{"compound": "PdCrO2", "space_group": "C2/m", "system": "-3% uniaxial strain along [010]", "expt.": "unstrained PdCrO2 (delafossite, R-3m): ordered moment = 2.2 μB (single crystal, for Cr, 2 K, single-crystal neutron diffraction)", "method": "DFT-LDA", "DOS within ~0.4 eV of E_F [states/eV per atom]": 0.405, "maximum local spin moment [μ_B]": 1.958, "strain-induced change in total energy [meV/atom]": 7.792, "uniaxial tensile stress (negative in compression) [GPa]": -8.013}
{"compound": "Y2BiO2", "space_group": "I4/mmm", "system": "under biaxial strain of +1.5% in the (001) plane", "method": "DFT-LDA", "minimum optical phonon frequency ω_min at the Γ point (imaginary modes negative) [1/cm]": 60.10}
{"compound": "Zr4Al3C6", "space_group": "P63/mmc", "method": "GGA-PBE", "remark": "doubtful: it includes the strain energy of another functional's geometry", "enthalpy of formation [eV atom⁻¹]": -0.66}
{"compound": "Sn5Ge7", "space_group": "C2", "method": "r²SCAN", "enthalpy of formation [eV atom⁻¹]": 0.19}
{"compound": "ordered Hg0.5Mg0.5S", "space_group": "P4/mmm", "method": "GGA-PBE", "DOS within ~0.2 eV of E_F [states/eV per atom]": 0.214, "Fermi-surface average of v_F [10⁵ m/s]": 5.830}
{"compound": "FeNi2", "space_group": "I4/mmm", "system": "under biaxial strain of +0.8% in the (001) plane", "method": "GGA-PBEsol", "strain along the (001) plane normal [%]": -0.871}
{"compound": "BaZrGe2", "space_group": "Pmn21", "system": "+2% strain applied along the [010] axis", "method": "WC", "DOS within ~0.2 eV of E_F [states/eV per atom]": 0.596}
{"compound": "CaSnO3", "space_group": "R3m", "system": "at 16 GPa", "expt.": "CaSnO3 (Pm-3m) at ambient pressure: volume = 10.97 Å³/atom (diffraction)", "method": "GGA-PBEsol", "mean atomic volume [Å³/atom]": 12.1}
{"compound": "ordered In0.5Ga0.5Se", "space_group": "I222", "system": "-1% strain applied along the [010] axis", "method": "GGA-PBEsol", "unit-cell parameter a [Å]": 6.490, "unit-cell edge length b [Å]": 7.660, "lattice constant c [Å]": 7.818, "mass density [g/cm³]": 5.853, "avg. NN distance r_NN [Å]": 2.657, "shortest center-to-vertex distance in the Ga coordination polyhedron [Å]": 2.443}
{"compound": "Mn3Al", "space_group": "I4/mmm", "system": "-1% biaxial strain in the (001) plane", "method": "optB86b-vdW", "DOS within ~0.2 eV of E_F [states/eV per atom]": 1.004, "Fermi-surface average of v_F [10⁵ m/s]": 2.532, "spin polarization near the Fermi level [%]": -45.88, "maximum local spin moment [μ_B]": 2.401, "strain-induced change in total energy [meV/atom]": 0.928, "⟨σ_∥⟩ (tension positive) [GPa]": -1.245}
{"compound": "CoFe", "space_group": "Imma", "expt.": "CoFe (CuZn type, Pm-3m): ordered moment = 3 μB (for Fe, ordered state)", "method": "RPBE", "DOS within ~0.4 eV of E_F [states/eV per atom]": 1.145, "spin polarization near the Fermi level [%]": -39.45, "maximum local spin moment [μ_B]": 2.518}
{"compound": "ordered ZnS0.5Te0.5", "space_group": "P-4m2", "system": "under biaxial strain of -0.75% in the (110) plane", "method": "GGA-PBE", "mean atomic volume [Å³/atom]": 24.5}